{"formula": "rutile SnO2", "sg": "P42/mnm", "case": "started as Pnnm", "expt.": "band gap = 3.6 eV (bulk)", "xc": "MS2", "calculated smallest direct gap [eV]": 1.377}
{"formula": "AuRu", "sg": "P-6m2", "xc": "PET-MAD-S 1.6 (machine-learned potential)", "lowest optical-branch frequency at the BZ center (negative for an imaginary mode) [cm⁻¹]": 85.41}
{"formula": "Mo3Ag", "sg": "Pm-3m", "case": "on the lattice of AgAl3", "xc": "PBEsol", "nearest-neighbor distance averaged over all atoms [angstrom]": 2.852, "mean Mo-site bond distance (CN = 12) [angstrom]": 2.852}
{"formula": "BiTlS2", "sg": "R-3m", "expt.": "a = 4.15 Å (rhombohedral, hexagonal axes)", "xc": "PBEsol", "a [angstrom]": 4.085, "lattice constant c [angstrom]": 21.71, "crystal density [g/cc]": 7.583, "nearest-neighbor distance averaged over all atoms [angstrom]": 2.904, "min. Bi–1NN distance [angstrom]": 2.830, "longest Bi bond length in the first coordination shell [angstrom]": 2.830}
{"formula": "3R-CaSi2", "xc": "PET-OMAD-S (machine-learned potential)", "bulk modulus [GPa]": 62}
{"formula": "beta-H2CdO2", "case": "-1.6% biaxial strain in the (0001) plane", "expt.": "unstrained H2CdO2 (Cm): volume = 9.85 Å³/atom (diffraction)", "xc": "PBE+D3(BJ)", "volume [Å³ per atom]": 9.9}
{"formula": "AgRhIr2", "sg": "P3m1", "xc": "PBEsol", "product of resistivity and electron mean free path, averaged over directions [10⁻¹⁶ Ω m²]": 5.887, "in-plane ρ0 × λ (⊥ c) [10⁻¹⁶ Ω m²]": 5.177, "out-of-plane (c-axis) ρλ product [10⁻¹⁶ Ω m²]": 8.110, "isotropic Poisson ratio (VRH)": 0.315, "longitudinal wave speed cL in a polycrystal [km s⁻¹]": 4.921, "isotropic aggregate VS [km s⁻¹]": 2.559}
{"formula": "zinc-blende GaP", "case": "-1.2% biaxial strain in the (001) plane", "expt.": "unstrained GaP (F-43m): electron mass = 0.35 m_e (298 K)", "xc": "SCAN", "effective mass of electrons [m_e]": 0.31}
{"formula": "VZr2N3", "sg": "P-3m1", "xc": "MACE-MPA-0 (machine-learned potential)", "bulk modulus [GPa]": 235}
{"formula": "SnPdAuIn", "sg": "P3m1", "xc": "LDA", "density of states within about 0.2 eV of the Fermi energy [states/eV per atom]": 0.478, "⟨vF⟩ [10⁵ m/s]": 8.242}
{"formula": "Ta2ZrC3", "sg": "P-3m1", "xc": "LDA", "volume [Å³ per atom]": 11.3}
{"formula": "α-GeTe", "case": "-1% biaxial strain in the (0001) plane", "expt.": "unstrained GeTe (R3m): transverse speed of sound = 1.8 km/s (polycrystal, resonant ultrasound spectroscopy); unstrained GeTe (trigonal, distorted NaCl, R3m): Debye temperature = 205 K (calorimetric, three-dimensional Debye fit, 50 K to room temperature)", "xc": "PBEsol", "isotropic aggregate VS [km s⁻¹]": 2.344, "Debye temperature from elastic wave velocities [K]": 260.3}
{"formula": "wurtzite InSb", "case": "started as wurtzite", "xc": "PBE", "energy relative to zinc blende [meV/atom]": 12.06}
{"formula": "Cu2BeS2", "sg": "I4/mmm", "xc": "PET-OMat-S (machine-learned potential)", "volume [Å³ per atom]": 14.5}
{"formula": "NbZrC2", "sg": "P-3m1", "xc": "PBEsol", "ΔEf [eV per atom]": -0.30}
{"formula": "diamond-cubic Ge", "case": "-1.5% biaxial strain in the (001) plane", "expt.": "unstrained Ge (diamond, Fd-3m): bulk modulus = 75 GPa (300 K)", "xc": "PBEsol", "bulk modulus [GPa]": 74}
{"formula": "rock-salt LiBr", "expt.": "bulk modulus = 23.8 GPa (NaCl structure, 298 K, adiabatic)", "xc": "PBEsol", "bulk modulus [GPa]": 29}
{"formula": "Cu3Ni", "sg": "Pmmm", "xc": "RPBE", "volume [Å³ per atom]": 12.1}
{"formula": "AlB2N2P", "sg": "I-4m2", "case": "-3.6% uniaxial strain along [100], other dimensions held", "xc": "HSE06@PBE", "calculated smallest direct gap [eV]": 1.678}
{"formula": "NaYSe2", "sg": "R-3m", "case": "-1.6% biaxial strain in the (0001) plane", "xc": "PET-OMAD-S (machine-learned potential)", "volume [Å³ per atom]": 24.5}
{"formula": "NaCl-type KI", "case": "at 1 GPa", "expt.": "KI (Fm-3m) at ambient pressure: bulk modulus = 11.6 GPa (275 K, isothermal)", "xc": "PET-OMAD-S (machine-learned potential)", "bulk modulus [GPa]": 18}
{"formula": "Ga2Li", "sg": "Fm-3m", "xc": "PET-MAD-S 1.6 (machine-learned potential)", "longitudinal wave speed cL in a polycrystal [km s⁻¹]": 3.321, "isotropic aggregate VS [km s⁻¹]": 1.417, "Debye temperature from elastic wave velocities [K]": 185.9}
{"formula": "cubic perovskite CsCaF3", "sg": "Pm-3m", "xc": "MS2", "calculated band gap [eV]": 7.60}
{"formula": "w-AlN", "case": "at 8 GPa", "expt.": "AlN (F-43m): highest zone-centre phonon = 646 cm⁻¹ (film, infrared spectroscopic ellipsometry)", "xc": "MEAM (force field)", "remark": "without LO-TO splitting", "highest Γ-point phonon frequency [cm⁻¹]": 856}
{"formula": "wurtzite ZnTe", "expt.": "ZnTe (F-43m): bulk modulus = 51 GPa", "xc": "PBEsol", "bulk modulus [GPa]": 50}
{"formula": "perovskite-type Rh3LuB", "expt.": "volume = 13.99 Å³/atom (diffraction)", "xc": "LDA", "volume [Å³ per atom]": 13.7}
{"formula": "zinc-blende ZnS", "sg": "F-43m", "case": "+1.5% uniaxial strain along [111], other dimensions held", "xc": "PBE+D3", "strain energy Es [meV/atom]": 2.120, "σ (uniaxial, tension positive) [GPa]": 2.121}
{"formula": "zinc-blende InP", "expt.": "band gap = 1.34 eV (298 K)", "xc": "HSE06", "calculated band gap [eV]": 1.51}
{"formula": "HfC", "sg": "Fm-3m", "case": "on the lattice of TaC", "xc": "PBE", "density of states within about 0.2 eV of the Fermi energy [states/eV per atom]": 0.137}
{"formula": "ScSe", "sg": "P63/mmc", "case": "on the lattice of ScTe", "xc": "PET-OMAD-S (machine-learned potential)", "Voigt–Reuss–Hill shear modulus [GPa]": 22.57, "modulus of elasticity (Hill average) [GPa]": 54.00, "C11 [GPa]": 56.37, "C12 [GPa]": 3.54, "C13 [GPa]": 24.52, "C33 [GPa]": 53.70}
{"formula": "SnTi2C MAX phase", "xc": "PBE", "density of states within about 0.2 eV of the Fermi energy [states/eV per atom]": 0.437}
{"formula": "ZrRuSb", "sg": "F-43m", "xc": "PBEsol", "C44 [GPa]": 43.99, "isotropic Poisson ratio (VRH)": 0.352, "longitudinal wave speed cL in a polycrystal [km s⁻¹]": 5.068, "isotropic aggregate VS [km s⁻¹]": 2.424, "Debye temperature from elastic wave velocities [K]": 296.2}